Simulation summary

Compound; Space group; Case; Theory; Remark; Highest Γ-point phonon frequency [cm^-1]; observed
tetragonal ordered Hf0.75Zr0.25S2; No. 111; -; DFT-PBEsol; without LO-TO splitting; 386; -
NaSr2SiI; P4mm; -; PBEsol+D3(BJ); without LO-TO splitting; 319; -
monoclinic KO3Cl; No. 11; +2.25% shear strain between [100] and [010]; RPBE; without LO-TO splitting; 929; unstrained KO3Cl (P21/m): highest zone-centre phonon = 982 cm⁻¹ (Raman)
rhombohedral ordered In0.5Al1.5O3; No. 148; on the lattice of GaAl3O6; DFT-r2SCAN; without LO-TO splitting; 819; -
β-cristobalite SiO2; No. 227; -1.2% uniaxial strain along [111]; DFT-PBEsol; without LO-TO splitting; 1202; unstrained SiO2 (P42/mnm): highest zone-centre phonon = 966.2 cm⁻¹ (Raman)
rhombohedral ordered In0.5Sc0.5N; No. 160; -; WC; without LO-TO splitting; 586; -
NaCl-type BaS; -; -; PET-OMat-S+D3(BJ) (machine-learned potential); without LO-TO splitting; 147; highest zone-centre phonon = 150 cm⁻¹ (infrared reflection TO mode)
hexagonal ordered Na0.5Li0.5BaAs; No. 189; -; PET-OMat-S (machine-learned potential); without LO-TO splitting; 289; -
monoclinic Sr2RuSnO6; No. 12; -; MACE-MPA-0 (machine-learned potential); without LO-TO splitting; 668; -
cubic AgRu3; No. 221; -; DFT-PBEsol; without LO-TO splitting; 225; -
cubic Ta4GeC3; No. 215; +0.5% uniaxial strain along [001]; DFT (LDA); without LO-TO splitting; 699; -
PbHgSe2; -; 2D sheet; DFT-PBEsol; without LO-TO splitting; 168; -
In4P2BiSb; Cm; -; PET-MAD-S 1.6 (machine-learned potential); without LO-TO splitting; 301; -
Pb2SnRuO6; P4/mmm; -; SevenNet-0 (machine-learned potential); without LO-TO splitting; 721; -
trigonal MoSnS3Se; No. 156; -; rVV10; without LO-TO splitting; 354; -
CdHgS2; R3m; +1% uniaxial strain along [11-20], other dimensions held; DFT-PBE; without LO-TO splitting; 270; -
cubic Ca2NdIn; No. 225; -; MACE-MPA-0 (machine-learned potential); without LO-TO splitting; 137; -
Ni3Si5Bi; P3m1; -; SevenNet-0 (machine-learned potential); without LO-TO splitting; 352; -
IrSn2; Fm-3m; at 2 GPa; DFT-PBE; without LO-TO splitting; 148; -
rhombohedral ordered GaP0.5As0.5; No. 160; on the lattice of In2PAs; DFT-PBEsol; without LO-TO splitting; 256; -
orthorhombic HfTa2NbSi4; No. 25; -; PET-MAD-S 1.6 (machine-learned potential); without LO-TO splitting; 404; -
cubic TiPtSi; No. 216; -1.6% biaxial strain in the (001) plane; DFT-PBE; without LO-TO splitting; 298; -
tetragonal Pb3ZrTi2O9; No. 99; -; SevenNet-l3i5 (machine-learned potential); "doubtful: it relaxed to a cell whose proportions differ from the given one's by over 8%; without LO-TO splitting"; 895; -
InGaPSb; Pmm2; -; MACE-MPA-0 (machine-learned potential); without LO-TO splitting; 295; -